Simulation summary

SrPt2ZnGe [I-4m2]; BEEF-vdW; calculated band gap E_g: 0.00 eV
Ba2AlInSn2H2 [Pm]; hybrid DFT (HSE06); calculated band gap E_g: 0.90 eV
Y6C3BrCl5 [Cm]; HSE06+D3; calculated band gap E_g: 1.69 eV
NaLiTa2S4(10-10) surface [P-3m1], 11.6 Å film; mBEEF; calculated band gap E_g: 0.00 eV
CaNi2Cu4(101) surface [I4/mmm], 11.3 Å film; HSE12; calculated band gap E_g: 0.00 eV
Sn3As2S6 [P-3], (10-11) surface, 8.8 Å film; hybrid DFT (HSE06); calculated band gap E_g: 1.77 eV
CsRbCaCl4(100) surface [I4mm], 8.0 Å film; hybrid DFT (HSE06); calculated band gap E_g: 5.59 eV
Hf5C4N [I4/m]; optPBE-vdW; calculated band gap E_g: 0.00 eV
CsCl-type ScAu(110) surface, 9.5 Å film; hybrid DFT (HSE06); calculated band gap E_g: 0.00 eV [experiment: bulk ScAu (CsCl type, Pm-3m): band gap = 0 eV (a metal, no gap)]
Ni5Cu [P-6m2], (11-20) surface, 3.7 Å film; DFT (r2SCAN); calculated band gap E_g: 0.00 eV
LaZrTe3(100) surface [C2/m], 12.6 Å film; DFT (r2SCAN); calculated band gap E_g: 0.00 eV
Ti2NbWCo2 [I4/mmm]; HSEsol; calculated band gap E_g: 0.00 eV
NaF3 [R-3m], (11-20) surface, 3.7 Å film; HSE12; calculated band gap E_g: 5.30 eV
Na2SrO2(11-20) surface [P-3m1], 5.6 Å film; r2SCAN+D3(BJ)-ATM; calculated band gap E_g: 1.94 eV
Ba2SrMg(110) surface [P4/mmm], 15.3 Å film; r2SCAN+SOC; calculated band gap E_g: 0.00 eV
V4Ni2P3 [Amm2]; PBEsol+DMFT; calculated band gap E_g: 0.00 eV
TaNbO5 [Cm]; hybrid DFT (HSE06); calculated band gap E_g: 4.39 eV
Li2MnTeO6 [C2], (100) surface, 4.7 Å film; HISS; calculated band gap E_g: 3.64 eV
MoPt2Si2Ge, (010) surface slab, about 9 Å thick (on the ordered crystal's own axes), with V for the outermost Si; HSE12s; calculated band gap E_g: 0.00 eV
Ti5Al [Cmmm]; DFT (LDA); calculated band gap E_g: 0.00 eV
La3Cu [Imm2], (100) surface, 5.4 Å film; HISS; calculated band gap E_g: 0.00 eV
TaWMoSe6 [Cm]; HSE06+D3(BJ); calculated band gap E_g: 0.00 eV
WMoS4 [Cmm2], nanosheet, 4 layers; HSE06+D3(BJ); calculated band gap E_g: 1.59 eV [experiment: WMoS4 (alloy, P63/mmc): band gap = 2.2 eV (1 layer, 300 K, scanning tunnelling spectroscopy)]
Na3LiC2O6 [P-6m2]; hybrid DFT (HSE06); calculated band gap E_g: 4.87 eV